DFT results

| Crystal | Symmetry | Case | expt. | Theory | Computed largest energy gap near the Fermi level [eV] | Computed E_gap (HOMO-LUMO) [eV] |
|---|---|---|---|---|---|---|
| 4H-germanium carbide | P6₃mc | neutral Ge on the C site (site 1 of 2), 32-atom simulation cell | - | evGW0@r²SCAN | 1.752 | 1.752 |
| InAsO₄ (indium orthoarsenate) | Cmcm | In-site Pb, 1-in-8 replacement | - | vdW-DF-C09 | 1.034 | 0.000 |
| HfWO₅ | C2/m | neutral Xe interstitial, 28-atom simulation cell | - | PBE0 | 3.476 | 3.476 |
| α-stannous sulfide | - | Sn-site Cd, 1-in-16 replacement | undoped SnS (alpha-SnS, orthorhombic Pnma): band gap = 1.05 eV | HSE06 | 1.427 | 1.427 |